Calculated properties

trigonal HfSSe (P3m1), ultrathin sheet, 1 layer; PET-OMat-S (machine-learned potential) (remark: doubtful: it includes the strain energy of another functional's geometry); formation energy: -1.47 eV/atom
orthorhombic Cs2Au2Br3Cl3 (Fmm2); DFT-LDA (remark: doubtful: it includes the strain energy of another functional's geometry); formation energy: -1.13 eV/atom
rhombohedral CdHgSeTe (R3m); PET-OMat-S (machine-learned potential); formation energy: -0.33 eV/atom
monoclinic Sn2Ge3 (Cm); PET-OMat-S (machine-learned potential); formation energy: 0.05 eV/atom
CuPt-type InAlP2; rSCAN (remark: doubtful: it includes the strain energy of another functional's geometry); formation energy: -0.54 eV/atom
triclinic SnTiSiO6 (P1); GGA-PBE; formation energy: -2.33 eV/atom
orthorhombic AlGa2N3 (Imm2); r2SCAN+D4+SOC (remark: doubtful: it includes the strain energy of another functional's geometry); formation energy: -1.03 eV/atom
2H-vanadium ditelluride; PET-OMat-S (machine-learned potential) (remark: doubtful: it includes the strain energy of another functional's geometry); formation energy: -0.31 eV/atom
tetragonal HfZrSi2O8 (I-4); GGA-PBEsol; formation energy: -3.18 eV/atom
hexagonal niobium disulfide (P63/mmc); GGA-PBE (remark: doubtful: it includes the strain energy of another functional's geometry); formation energy: -1.11 eV/atom; vs expt.: NbS2 (phase not stated): formation enthalpy -356 kJ/mol (298.15 K)
Mo2SeS3, sheet; rSCAN (remark: doubtful: it includes the strain energy of another functional's geometry); formation energy: -0.91 eV/atom
rhombohedral InGaS3 (R3c); WC (remark: doubtful: it includes the strain energy of another functional's geometry); formation energy: -0.57 eV/atom
tetragonal GaAlN2 (P4/mmm); GGA-PBEsol; formation energy: -0.73 eV/atom
Ag3Sb (Pmmn); GGA-PBE; formation energy: 0.03 eV/atom; vs expt.: formation enthalpy 1.13 kJ/mol (powder, EMF of galvanic cells)
monoclinic Ga2Sc3InN6 (Cm); PET-OMAD-S (machine-learned potential); formation energy: -1.01 eV/atom
trigonal magnesium germanium nitride (P3m1); GGA-PBE (remark: doubtful: it includes the strain energy of another functional's geometry); formation energy: -0.38 eV/atom